Computed values

crystal, symmetry, system, functional, remark, work function Φ [eV], lab value
Zr4IrGa, No. 97, "(100)-oriented surface, slab thickness = 6.6 Å", optB88-vdW, -, 3.7, -
InSn2, -, "slab model of the (001) surface, ca. 7 Å thick", sX-LDA, -, 4.1, -
Ta2NbC3, No. 63, "(001)-oriented surface, slab thickness = 4.4 Å", r2SCAN meta-GGA, -, 3.2, -
full-Heusler Sr2AuBi, -, "(110)-oriented surface, slab thickness = 8.3 Å", DFT (PBEsol), doubtful, 3.2, -
Ta4Pd, Fmmm, "(010) surface, 9.0 Å film", r²SCAN+rVV10, -, 4.8, -
La2CuAl6Si4, R-3m, "(10-11) surface, 10.8 Å film", HSEsol, -, 3.6, -
SrCaInN, No. 63, "(001)-oriented surface, slab thickness = 9.9 Å", r²SCAN+SOC, -, 3.2, -
BaNiGa2, No. 166, "(10-10)-oriented surface, slab thickness = 3.6 Å", WC, -, 3.0, -
TaFeSi, No. 62, "(100)-oriented surface, slab thickness = 6.1 Å", DFT (PBEsol), -, 5.0, -
Ca2Pt2In, C2/c, "(010) surface, 5.6 Å film", DFT (PBEsol), -, 3.4, -
SrCu3Ge2, No. 12, "(110)-oriented surface, slab thickness = 7.8 Å", DFT (PBEsol), -, 3.5, -
ordered Hf0.6Zr0.4C, No. 139, "(110)-oriented surface, slab thickness = 4.6 Å", HISS, -, 3.2, -
SrRhGa, No. 129, "(100)-oriented surface, slab thickness = 13.1 Å", optB88-vdW, doubtful, 2.6, -
Ta2AgF12, P-1, "sheet, 1 layer", HSE06+D3(BJ), -, 9.2, -
CoNi4Al5, No. 12, "(100)-oriented surface, slab thickness = 11.7 Å", SCAN+rVV10, -, 4.5, -
Hf3VSe6Te2, No. 6, "two-dimensional (2D) nanosheet, 2-layer-thick film", TASK, -, 5.7, -
Ti2Sn, No. 139, "(001)-oriented surface, slab thickness = 13.5 Å", vdW-DF2, -, 2.8, -
rock-salt indium(II) selenide, -, "(001)-oriented surface, slab thickness = 11.6 Å", DFT-LDA, -, 4.6, "InSe (R3m): work function = 4.5 eV ((001) face, XPS secondary-electron cutoff)"
Ru2AuAl3, -, "(110) film, about 11 Å thick (on the ordered crystal's own axes), with Ga for the outermost Al", HSE06 hybrid DFT, -, 4.7, -
Ti2WSi2, -, "(101) film, about 11 Å thick (on the ordered crystal's own axes)", DFT-LDA, -, 4.2, -
Hf2Zr2VN5, No. 12, "(100)-oriented surface, slab thickness = 13.7 Å", DFT (PBEsol), -, 3.9, -
TiS2, -, "Bi substituting for Ti in a sheet, 1 in 12", HSE06 hybrid DFT, -, 6.5, -
Nb8Co, I4/mmm, "(100) surface, 9.6 Å film", DFT (PBEsol), -, 3.8, -
Rh2CoSe6, -, "slab model of the (100) surface, ca. 9 Å thick, in the ordered crystal's own setting, outermost Se sites occupied by S", DFT (PBEsol), -, 5.2, -